Computed values

formula	space group	case	experiment	functional	remark	result
SrTiO3	Pm-3m	on the lattice of SrFeO3	unstrained SrTiO3 (tausonite, Pm-3m): bulk modulus = 176 GPa (powder, isothermal, static compression)	r2SCAN	-	B_0 248 GPa
orthorhombic ordered Cd0.25Zn0.75S0.5Se0.5	No. 35	+2.4% biaxial strain in the (100) plane	-	PBEsol	-	hole eff. mass (directional harmonic avg.) 0.263 m_0; E_strain 8.814 meV per atom; mean in-plane stress (negative in compression) 2.770 GPa
orthorhombic CdMnTe2	No. 47	-	-	PET-OMat-S (machine-learned potential)	-	E_form -0.15 eV per atom
33R-SiC	R3m	+1% uniaxial strain along [1-100], other dimensions held	unstrained SiC (alpha, wurtzite, P63mc): electron mass = 0.6 m_e (300 K)	PBE	doubtful: the k-points may have missed a band edge, or a crossing of bands	electron effective mass m* 0.50 m_0
B20 RuSi	-	-	-	MACE-MPA-0 (machine-learned potential)	-	Hill-averaged shear modulus G_H 115.6 GPa; Young's modulus (Voigt–Reuss–Hill average) 289.6 GPa; stiffness matrix element C11 300.4 GPa; stiffness matrix element C12 142.6 GPa; stiffness matrix element C44 149.4 GPa
rhombohedral ordered Ge0.7Si0.3	No. 160	+1.6% biaxial strain in the (10-10) plane, other dimensions held	-	PBE	doubtful: the gap is so narrow that the bands may be crossed or inverted	calculated electronic band gap 0.07 eV
monoclinic BaSrIn2O5	No. 9	-	-	r2SCAN	-	E_form -2.34 eV per atom
rutile TiO2	P42/mnm	+1.2% biaxial strain in the (110) plane	unstrained TiO2 (P42/mnm): volume = 10.41 Å³/atom (diffraction)	PET-OMat-S (machine-learned potential)	-	cell volume per atom 10.9 Å³ per atom